Computed values

Q: What does LAK give for NbO₆RuSr₂ (P4/mmm)?
A: The average DOS within approximately ±0.2 eV of the Fermi level is 0.127 states/eV per atom, the spin polarisation of the electronic states near the Fermi level is -98.64 % and the maximum local spin moment is 0.796 μ_B.

Q: What does DFT (LDA) give for cubic lead titanate (Pm-3m) (starting from the Pm-3m structure)?
A: The V/N is 11.7 A^3/atom.
Measurements on PbTiO3 (P4mm) find a volume of 12.66 Å³/atom (90 K, diffraction).

Q: What does DFT-PBEsol give for an isolated sheet of antimony trisulfide (Sb₂S₃) (ε_biax = -0.75% in plane)?
A: The hole effective mass (harmonic mean over directions) is 1.866 m_e, the strain energy per atom is 0.528 meV/atom and the avg. in-plane σ2D (tension > 0) is -0.258 N/m.

Task: estimate the PET-OMat-S (machine-learned potential) result for ordered Sc₀.₅Ga₀.₅N (P4/mmm).
Answer: shear modulus (VRH average) 132.3 GPa, Hill-averaged Young's modulus 322.5 GPa, elastic constant C11 406.9 GPa, elastic constant C12 51.78 GPa, elastic constant C13 122.2 GPa and elastic constant C33 312.8 GPa

Task: estimate the DFT-PBE result for AlAsO4 (I-4) (on the lattice of AlPO4).
Answer: static dielectric constant κ 4.4

Task: estimate the DFT (LDA) result for 2H-tungsten disulfide.
Answer: lowest optical phonon frequency at Γ (imaginary shown as negative) 31.71 cm⁻¹

Task: estimate the DFT-PBEsol result for ordered LiTa₀.₅Nb₀.₅O₃ (R3) (sheared by +1.12% between the [11-20] and [0001] axes).
Answer: average nearest-neighbor distance 1.928 Å, minimum first-shell coordination distance d_min of Nb 1.892 Å and longest Nb bond length in the first coordination shell 2.101 Å

Q: What does DFT (LDA) give for Fe2PtNi (Pmmm) (on the lattice of Ru2PtNi)?
A: The average DOS within approximately ±0.2 eV of the Fermi level is 0.738 states/eV per atom, the avg. Fermi velocity vF is 3.738 10⁵ m/s, the spin polarisation of the electronic states near the Fermi level is -47.01 % and the maximum local spin moment is 2.726 μ_B.

Q: What does DFT-PBE give for ordered Sn₀.₇₅Ge₀.₂₅O₂ (I-42m)?
A: The ρ is 6.810 g cm⁻³, the average nearest-neighbor distance is 1.955 Å, the lattice parameter a is 5.005 Å, the c is 10.84 Å and the average first-shell bond length around the Sn site is 2.132 Å.

Q: What does r²SCAN+rVV10 give for L12 NbRu3 (Pm-3m) (at 5 GPa)?
A: The V/N is 14.2 A^3/atom.

Task: estimate the DFT-PBEsol result for D019 GaTi₃ ((0001)-plane biaxial strain: +0.75%).
Answer: lattice parameter a 5.662 Å, c 4.575 Å, ρ 5.577 g cm⁻³, average nearest-neighbor distance 2.776 Å, minimum first-shell coordination distance d_min of Ga 2.791 Å and longest Ga bond length in the first coordination shell 2.831 Å
In experiments on unstrained GaTi3 (P63/mmc), a = 5.742, c = 4.635 Å (diffraction).

Task: estimate the DFT-PBEsol result for CuSO4 (Pnma).
Answer: net spin moment 0.16 μ_B/atom

Q: What does HSE06@PBE give for yttrium oxide (Y₂O₃) (Pbcn) (same cell size and shape as In₂O₃)?
A: The computed smallest direct gap is 6.321 eV.
In experiments on unstrained Y2O3 (cubic, Ia-3), the band gap is 5.6 eV.

Task: estimate the DFT-PBE result for Ca₂O₆SnTa (P4/mmm).
Answer: average DOS within approximately ±0.2 eV of the Fermi level 0.186 states/eV per atom

Task: estimate the DFT-PBE result for Ga5P2As3 (I-4m2) (+1% uniaxial strain along [100]).
Answer: hole effective mass (harmonic mean over directions) 0.107 m_e, strain energy per atom 0.719 meV/atom and stress along the uniaxial loading direction (positive for tension) 1.116 GPa

Task: estimate the GLLB-SC result for zinc-blende indium phosphide (F-43m) (-3% strain along the [110] axis, no transverse cell relaxation).
Answer: computed smallest direct gap 1.189 eV
Experimentally, unstrained InP (sphalerite, F-43m) has a band gap of 1.3 eV.

Task: estimate the DFT-PBE result for O₆Pb₂TaTi (P4/mmm).
Answer: E_form -2.29 eV atom⁻¹

Q: What does r²SCANh give for tungsten diselenide (WSe₂) (Pnma) (same cell size and shape as WTe₂)?
A: The computed band gap is 0.00 eV.
Measurements on unstrained WSe2 (2H, P63/mmc) find a band gap of 1.2 eV (bulk, indirect).

Task: estimate the DFT (LDA) result for HfSiV₂ (Fm-3m) (uniaxial strain ∥ [001]: +1%) (remark: doubtful).
Answer: average DOS within approximately ±0.2 eV of the Fermi level 0.981 states/eV per atom and avg. Fermi velocity vF 1.864 10⁵ m/s

Q: What does MS2 give for B33 CuZr?
A: The average DOS within approximately ±0.2 eV of the Fermi level is 0.904 states/eV per atom and the avg. Fermi velocity vF is 2.490 10⁵ m/s.

Q: What does PBE+U give for Ag2NiGeO4 (Pmm2)?
A: The net spin moment is 0.17 μ_B/atom.

Task: estimate the MACE-MPA-0 (machine-learned potential) result for As₂Cr₂I₂V (C2/m) (uniaxial strain ∥ [001]: +0.8%).
Answer: strain energy per atom 0.154 meV/atom and stress along the uniaxial loading direction (positive for tension) 0.253 GPa

Q: What does DFT-PBEsol give for Hf₂KO₆Sc (Amm2)?
A: The hole effective mass (harmonic mean over directions) is 1.775 m_e.

Task: estimate the DFT-PBE result for Ni7Si4 (P-6m2) (-0.5% biaxial strain in the (0001) plane).
Answer: average DOS within approximately ±0.4 eV of the Fermi level 0.473 states/eV per atom

Task: estimate the PET-OMat-S (machine-learned potential) result for ordered Ge₀.₇₅Si₀.₂₅ (P-4m2) (uniaxial strain ∥ [100]: -1.5%).
Answer: V/N 22.7 A^3/atom

Q: What does PBE+U give for AgNdNi₆O₈ (R-3)?
A: The V/N is 11.8 A^3/atom.

Q: What does DFT-PBEsol give for WMoC2 (P63/mmc) (+1.5% biaxial strain in the (0001) plane)?
A: The εzz (z normal to the (0001) plane) is -0.663 %.

Task: estimate the MACE-MPA-0 (machine-learned potential) result for ordered CuSn₀.₅Ge₀.₅O₃ (R3).
Answer: elastic constant C11 234.4 GPa, elastic constant C12 155.2 GPa, elastic constant C13 93.31 GPa, elastic constant C33 202.9 GPa and elastic constant C44 -6.05 GPa

Task: estimate the WC result for α-C₂SiTi₃.
Answer: average DOS within approximately ±0.4 eV of the Fermi level 0.302 states/eV per atom

Task: estimate the rigid-ion Morse (force field) result for O₉Sn₂Sr₃Zr (Cmmm) ((010)-plane biaxial strain: +2%).
Answer: strain energy per atom 10.36 meV/atom and average in-plane normal stress (+ tensile, − compressive) 5.833 GPa

Q: What does DFT-PBE give for Mo₅N₆Ta (C2/m) (uniaxial strain ∥ [010]: +2.4%)?
A: The average DOS within approximately ±0.4 eV of the Fermi level is 0.434 states/eV per atom.

Task: estimate the DFT-PBE result for an isolated sheet of AsBiSe₂Te (ε_biax = +1% in plane) (remark: doubtful).
Answer: hole effective mass (harmonic mean over directions) 0.771 m_e